Task: estimate the DFT (r2SCAN) result for Sc3Hf2Pt3 [P63/mcm].
Answer: atomic volume 19.5 Å³ per atom

Q: What does DFT (r2SCAN) give for LuCoB2 [Pnma]?
A: The mass density is 9.86 g cm⁻³, the energy above the lowest-energy combination of other phases is 54 meV atom⁻¹, the cohesive energy Ec is 5.93 eV/atom and the Fermi-level density of states is 0.24 per eV per atom.

Q: What does r²SCAN+rVV10 give for Nb2AsTe2 [R-3m]?
A: The mass density is 7.27 g cm⁻³, the energy above the lowest-energy combination of other phases is 112 meV atom⁻¹, the cohesive energy Ec is 4.87 eV/atom and the Fermi-level density of states is 0.60 per eV per atom.

Task: estimate the DFT (r2SCAN) result for CaPt(CN)2 [Amm2].
Answer: net magnetic moment μ 0.00 μB/atom

Q: What does HSE06 with spin-orbit coupling give for Li2SrAs2 [I4/mmm]?
A: The Eg,dir − Eg (HSE06+SOC) is 0.67 eV and the SOC-induced band gap narrowing (HSE06) is 0.00 eV.

Q: What does DFT (r2SCAN) give for Gd2GaGe2 [P4/mbm]?
A: The mass density is 7.94 g cm⁻³, the cohesive energy Ec is 4.48 eV/atom and the Fermi-level density of states is 0.471 per eV per atom.

Task: estimate the r²SCAN+rVV10 result for K3Mn2OsH9 [P63/mmc].
Answer: computed energy gap 1.41 eV

Q: What does r²SCAN+U+V give for CuNiBr4 [Pc] (element: Cu)?
A: The mean r2SCAN linear-response U is 5.68 eV and the average metal–ligand intersite Hubbard V from linear response (r2SCAN) is 0.11 eV.

Q: What does r²SCAN+rVV10 give for Si2O3ClF [Pmn21]?
A: The net magnetic moment μ is 0.00 μB/atom.

Q: What does DFT (PBE) give for LiMg2MnO4 [C2/c]?
A: The largest site-resolved magnetic moment is 3.15 μB, the saturation magnetisation μ_0M_s is 0.00 T and the E(lowest non-FM order) − E(FM) is -12 meV per magnetic atom.

Q: What does DD-r²SCANH with spin-orbit coupling give for Fr2NaSbCl6 [Fm-3m]?
A: The computed energy gap is 5.08 eV.

Task: estimate the r²SCAN+rVV10 result for NaLiSe [Pnma].
Answer: net magnetic moment μ 0.00 μB/atom

Task: estimate the hybrid DFT (HSE06) result for InRe3Se4Br2 [P-1].
Answer: computed energy gap 1.87 eV

Task: estimate the r²SCAN+rVV10 result for RbLiLa2S4 [R-3m].
Answer: mass density 3.90 g cm⁻³, energy above the lowest-energy combination of other phases 39 meV atom⁻¹ and cohesive energy Ec 5.04 eV/atom

Task: estimate the DFT (r2SCAN) result for YAuO2 [R-3m].
Answer: atomic volume 16.5 Å³ per atom

Task: estimate the diffusion Monte Carlo on cohesion (with LDA's fixed nodes, against r²SCAN) result for zinc blende beryllium monosulfide [F-43m].
Answer: DMC correction to the cohesive energy -0.20 eV/atom

Q: What does r²SCANh give for La3W2N7 [Fmm2]?
A: The computed minimum direct band gap is 2.16 eV and the mass density is 8.79 g cm⁻³.

Task: estimate the DFT (r2SCAN) result for LaV2B6 [Immm].
Answer: shear modulus μ 185 GPa and Young's modulus 433 GPa

Task: estimate the DFT (PBE) result for Rb2ZrI6 [Fm-3m].
Answer: mass density 4.09 g cm⁻³, energy above the lowest-energy combination of other phases -24 meV atom⁻¹ and cohesive energy Ec 2.96 eV/atom

Task: estimate the DFT (r2SCAN) result for sodium iron arsenide [P-62m].
Answer: largest site-resolved magnetic moment 3.14 μB, saturation magnetisation μ_0M_s 0.00 T, modulus of the electron spin polarization P(EF) 0.0 % and E(lowest non-FM order) − E(FM) -177 meV per magnetic atom
When NaFeAs (P4/nmm) is measured, the ordered moment is 0.28 μB (powder, for Fe, 23Na NMR lineshape at low temperature).

Q: What does DFT (r2SCAN) give for GdPd2O4 [I41/a]?
A: The mass density is 8.53 g cm⁻³, the cohesive energy Ec is 5.13 eV/atom and the Fermi-level density of states is 0.46 per eV per atom.

Task: estimate the DFT (r2SCAN) result for Ca2FeGaO5 [Ima2].
Answer: maximum altermagnetic spin splitting 0.02 eV, mean altermagnetic spin-splitting energy ⟨ΔE⟩ 0.003 eV and energy of the lowest non-altermagnetic order relative to the lowest altermagnetic order 6.0 meV per magnetic atom

Task: estimate the DFT (r2SCAN) result for Ba4Fe4O9 [Fmmm].
Answer: largest site-resolved magnetic moment 3.79 μB, saturation magnetisation μ_0M_s 0.00 T and E(lowest non-FM order) − E(FM) -237 meV per magnetic atom

Task: estimate the r²SCAN+U result for Co2ClF3 [R-3m].
Answer: largest site-resolved magnetic moment 2.65 μB and saturation magnetisation μ_0M_s 0.75 T